Calculated properties

When Pd2AuBi4 (R-3m, no. 166) is calculated with MACE-MPA-0 (machine-learned potential), the elastic stiffness constant C44 is 21.04 GPa, the Voigt-Reuss-Hill Poisson ratio ν_VRH is 0.383, the longitudinal sound speed in the polycrystalline material is 2.676 km/s, the v_t (polycrystal) is 1.165 km/s and the θ_D from the mean sound velocity is 132.7 K.

We ran MACE-MPA-0 (machine-learned potential) on YMn2PbSi (I4mm, no. 107) (remark: not the ground state) and found that its bulk modulus B_0 is 62 GPa.

When Ca2B2SiO7 (P-421m, no. 113) (-1% axial strain in the [100] direction) is calculated with PBEsol, the volume per atom is 10.0 Å^3/atom. Experiment gives unstrained Ca2B2SiO7 (P-421m) a volume of 10.19 Å³/atom (diffraction).

We ran HSE06+BSE on scheelite-type LaAsO4 (at the lattice parameters of LaSbO4) (remark: doubtful) and found that its E_b^exc of the direct-exciton ground state is 0.794 eV, its energy of the lowest optically active exciton is 5.207 eV and its n(589 nm) with excitonic effects is 1.948.